Sr4Au3Sb [I4/mmm] by HSE12s+SOC → atomic volume 30 Å^3/atom
Ir2Ti4Si3Ge [Immm] by GGA-PBEsol → atomic volume 15 Å^3/atom
Ca4GeTe2S3 [C2], -2.4% uniaxial strain along [100] by SevenNet-l3i5 (machine-learned potential) → strain energy per atom 3.204 meV atom⁻¹, σ (uniaxial, tension positive) -1.593 GPa
Ge2SnSiO8 [Pmmm], +2% uniaxial strain along [001] by BLYP → calculated electronic band gap 1.3 eV
CuH [Fm-3m] by PET-OMat-S (machine-learned potential) → atomic volume 7 Å^3/atom [experimental value: CuH (P63mc): volume 8.36 Å³/atom (diffraction)]
I2Br [C2] by r²SCAN+D3(BJ) → conduction-band effective mass 0.79 m₀
Ni5Nb [F-43m] by MACE-MPA-0 (machine-learned potential) → atomic volume 12 Å^3/atom
CaIn2Sb [P4/mmm] by r²SCAN (remark: doubtful: the k-mesh, or the interpolation on it, may be too coarse) → lattice parameter a 4.538 angstrom, unit cell dimension c 5.272 angstrom, nearest-neighbor distance averaged over all atoms 3.209 angstrom